DFT results

When BiSbSTe2 (P2/m) is calculated with PET-OMat-S+D3(BJ) (machine-learned potential), the compression modulus is 36 GPa.
We ran PBEsol on the chromium indium boride Cr₂InB₂ (Cmmm) and found that its compression modulus is 197 GPa.
When HfMn₄Zn intermetallic (F4̄3m) is calculated with MACE-MPA-0 (machine-learned potential), the compression modulus is 150 GPa.
When NbRhCo₂Ni₂ intermetallic (Imm2) is calculated with PBEsol, the compression modulus is 235 GPa.
We ran PET-MAD-S 1.6 (machine-learned potential) on Sn2Ge4SeTe5 (P3m1) and found that its compression modulus is 28 GPa.
When CuRh₃ intermetallic (I4/mmm) is calculated with PBEsol, the compression modulus is 261 GPa.
We ran MACE-MPA-0 (machine-learned potential) on TaVCN (Imm2) and found that its compression modulus is 308 GPa.
When the strontium zinc oxide SrZn₂O₃ (Immm) is calculated with MACE-MPA-0 (machine-learned potential), the compression modulus is 119 GPa.
When Nb2WMo (Fm-3m) is calculated with PBEsol, the compression modulus is 242 GPa.
When MgZrPdZn intermetallic (F4̄3m) is calculated with PBEsol, the compression modulus is 114 GPa.
When MgCd₃S₂Se₂ (Pm) is calculated with HSE06, the compression modulus is 54 GPa.
When Sr₂HgO₂Br₂ (C2/m) is calculated with PBEsol, the compression modulus is 44 GPa.
When Ba₂Ag intermetallic (I4/mmm) is calculated with HISS, the compression modulus is 15 GPa.
We ran PBEsol on CsK2Au3 (P4/mmm) and found that its compression modulus is 18 GPa.
When the cesium lithium selenide CsLiSe (P4/nmm) is calculated with PBEsol, the compression modulus is 21 GPa.
We ran PBEsol on CoSbTe (P2₁3) and found that its compression modulus is 112 GPa.
We ran SevenNet-l3i5 (machine-learned potential) on HfNi2Si3 (P-4m2) and found that its compression modulus is 157 GPa.
When BaCaZn2Pb2 (P-3m1) is calculated with PET-OMAD-S (machine-learned potential), the compression modulus is 34 GPa.
Measurements on SrWO4 (I41/a) find a bulk modulus of 63 GPa (scheelite, powder, ADXRD in diamond-anvil cell). We ran PBEsol on tetragonal strontium tungstate and found that its compression modulus is 72 GPa.
When Y4AgAl3 (I4/mmm) is calculated with HSE06, the compression modulus is 67 GPa.
We ran PBEsol on MgTiIrIn (F-43m) and found that its compression modulus is 148 GPa.
In the lab, KBr (Fm-3m) shows a bulk modulus of 15.39 GPa (NaCl structure, 298 K, from single-crystal elastic constants). When rock-salt KBr (Fm-3m) is calculated with PBEsol, the compression modulus is 16 GPa.
We ran MACE-MPA-0 (machine-learned potential) on the lanthanum platinum bismuth oxide LaPtBiO₆ (P312) and found that its compression modulus is 116 GPa.
We ran PET-OMAD-S (machine-learned potential) on K3Na3Sb2AsH3 (R3) and found that its compression modulus is 15 GPa.